crystal  symmetry  system  functional  remark  result  measured
α-AuTi  -  (111) facet  DFT-PBEsol  -  γ<sub>surf</sub> 1.85 J/m^2  -
distrontium iridium tetroxide (Sr<sub>2</sub>IrO<sub>4</sub>)  I4<sub>1</sub>/acd  -  r2SCAN+rVV10  -  average volume per atom 13.7 A^3/atom  volume = 13.89 Å³/atom (diffraction)
LiCl  P63mc  -  DFT-HSE06  -  total magnetic moment per atom 0.00 μ_B/atom  -
orthorhombic LaInO3  Pnma  interstitial B  DFT-r2SCAN  may include the filling of a band  binding energy of a single interstitial B atom -3.75 eV  -
Zn8Te7S  F-43m  -  DFT-HSE06  -  calculated electronic band gap E<sub>g</sub> with SOC included 1.37 eV  -
zirconium dialuminide (ZrAl<sub>2</sub>)  Fd-3m  (111) facet  DFT-r2SCAN  -  γ<sub>surf</sub> 1.61 J/m^2  -
La16OsPd15Sb32  I-42m  -  r2SCAN+rVV10  -  E<sub>form</sub> -0.96 eV/atom  -
VLiF<sub>6</sub>  C2/m  -  DFT-r2SCAN  -  crystal density 2.82 g/cc; E<sub>coh</sub> per atom 4.48 eV/atom  -